First-principles data

compound, symmetry, system, method, remark, volume [Å³/atom], experiment
SrCaIr4Ge4, "Cmmm, No. 65", "(001) biaxial strain, ε = +1%", PET-OMat-S (machine-learned potential), -, 19, -
MgP2, "Pna21, No. 33", -, PBEsol, doubtful: two programs disagree under PBEsol, 23, -
PbCd3S4, "Cm, No. 8", "(100) biaxial strain, ε = +1%", MACE-MPA-0 (machine-learned potential), -, 28, -
AuAgSn4, P2/m, -, r2SCAN, -, 25, -
TaW3, "Immm, No. 71", "(001) biaxial strain, ε = +2%", rev-vdW-DF2, -, 17, -
MgHfPd, "P4/nmm, No. 129", -, HSE06, -, 19, -
AlGaN2, "Cmmm, No. 65", -, SCAN0, -, 11, -
Sr2Ir2GaSn, "P4mm, No. 99", -, PET-OMAD-S (machine-learned potential), -, 24, -
Ga4SnSb2Te, "I-42m, No. 121", P = 4 GPa, PET-OMat-S (machine-learned potential), -, 28, -
In2BiSb, "P-4m2, No. 115", -, PET-OMAD-S (machine-learned potential), -, 36, -
Hg5S4Te, "I-4m2, No. 119", -, HSE06, -, 28, -
BaCaPtO3, C2/m, -, HSE06, -, 15, -
Sr2BN2I, R-3m, -, BEEF-vdW, -, 24, Sr2BN2I (P21/m): volume = 23.97 Å³/atom (diffraction)
MnHfCl6, R-3, -, r2SCAN, -, 24, -
V5Fe, "P4/mmm, No. 123", -, PBEsol, -, 12, -
HfMoS4, "C2/c, No. 15", -, rVV10, -, 20, -
2H-WSe2, P63/mmc, -, LDA, -, 20, volume = 20.15 Å³/atom (diffraction)
Nb2C, "P-3m1, No. 164", -, SevenNet-0 (machine-learned potential), -, 14, -
YPtSn, "P63mc, No. 186", -, r2SCAN, -, 22, -
LaFBrI, "R3m, No. 160", -, HSE06+D3, -, 30, -
IrNiCu2, "Pmm2, No. 25", -, LDA, -, 12, -
In5P3As2, "C2, No. 5", -, PET-OMAD-S (machine-learned potential), -, 26, -
Bi2O2Te, "I4/mmm, No. 139", -, PET-MAD-S 1.6 (machine-learned potential), -, 20, -
c-BN, -, -, HSE06, -, 6, volume = 5.91 Å³/atom (diffraction)